| compound | symmetry | system | method | remark | ΔEf [eV atom⁻¹] | observed |
|---|---|---|---|---|---|---|
| CrPS3Te | C2/m | sheet, 1 layer | HSE06 | doubtful: it includes the strain energy of another functional's geometry | -0.49 | - |
| ScTiNi | P-62m, hexagonal | - | MS-B86bl | doubtful: it includes the strain energy of another functional's geometry | -0.31 | - |
| V5Se3S | Cm, monoclinic | - | MACE-MPA-0 (machine-learned potential) | - | -0.68 | - |
| Cs2RbKCd4Sb2As2 | P1, triclinic | - | MACE-MPA-0 (machine-learned potential) | - | -0.41 | - |
| Zr2TiAu | P4/mmm | - | HSE06 | doubtful: it includes the strain energy of another functional's geometry | -0.28 | - |
| SnGeBi4Te8 | P2/m | sheet, 1 layer | LDA | doubtful: it includes the strain energy of another functional's geometry | -0.14 | - |
| ZrTiS2Se2 | P2/m, monoclinic | - | r2SCAN+rVV10 | doubtful: it includes the strain energy of another functional's geometry | -1.54 | - |
| RuCo2CuAl4 | I4/mmm, tetragonal | - | PET-OMat-S (machine-learned potential) | - | -0.54 | - |
| CsSnBi | P63mc | - | PET-OMat-S (machine-learned potential) | - | -0.28 | - |
| MgCd2Te3 | Cc | - | PBEsol | - | -0.52 | - |
| Nb3Si2 | P4/mbm, tetragonal | - | r2SCAN+SOC | doubtful: it includes the strain energy of another functional's geometry | -0.71 | - |
| Hf2MnIr | P4/mmm, tetragonal | - | PET-OMat-S (machine-learned potential) | - | -0.65 | - |
| HfTi3Cr2Si4 | Amm2, orthorhombic | - | PBEsol | - | -0.67 | - |
| Ca4Pt3 | R-3m, rhombohedral | - | PBEsol | - | -0.78 | - |
| In5GeS4 | I4/m, tetragonal | - | PET-OMat-S (machine-learned potential) | - | -0.35 | - |
| RbPO3 | P21/c | - | r2SCAN+D3(BJ)-ATM | - | -2.48 | formation enthalpy -1237 kJ/mol (298.15 K, National Bureau of Standards evaluation of decomposition pressures) |
| Cu2ZnGeS2Se2 | Pmn21, orthorhombic | - | r²SCAN | - | -0.50 | - |
| Nb3Pd2 | I4/mmm, tetragonal | - | SevenNet-l3i5 (machine-learned potential) | - | -0.22 | - |
| TiSi6C7 | Imm2, orthorhombic | - | r²SCAN | - | -0.30 | - |
| VIr2 | I41/amd, tetragonal | - | vdW-DF2 | doubtful: it includes the strain energy of another functional's geometry | -0.31 | - |
| YRu2CP | Cmcm, orthorhombic | - | PET-OMAD-S (machine-learned potential) | - | -0.73 | - |
| SrCa3AgPd3 | Pmm2, orthorhombic | - | MACE-MPA-0 (machine-learned potential) | - | -0.56 | - |
| HfZr6N7 | I4/mmm, tetragonal | - | SCAN | doubtful: it includes the strain energy of another functional's geometry | -2.00 | - |
| SnGeSTe | Pm, monoclinic | - | LDA | - | -0.24 | - |
| K2MgGeS4 | C2, monoclinic | - | rMS-RPBEl | doubtful: it includes the strain energy of another functional's geometry | -1.03 | - |
| CsRbInBiI6 | R3, rhombohedral | - | AM05 | doubtful: it includes the strain energy of another functional's geometry | -0.97 | - |
| SrLaCuSe3 | P21/m | - | r²SCAN | - | -1.81 | - |
| Ti5Ni3Pd3Al | Imm2, orthorhombic | - | PBEsol | - | -0.50 | - |
| PdNb2Se3S3 | Cm, monoclinic | - | optB88-vdW | doubtful: it includes the strain energy of another functional's geometry | -0.85 | - |
| Cu2NiAu3Ag3In6 | R3, rhombohedral | - | BLYP | doubtful: it includes the strain energy of another functional's geometry | 0.06 | - |
| Zr2TiSe3Te3 | Cm | - | SCAN+rVV10 | doubtful: it includes the strain energy of another functional's geometry | -1.16 | - |
| Sr2Pd | Pnma, orthorhombic | - | LDA | doubtful: it includes the strain energy of another functional's geometry | -0.45 | - |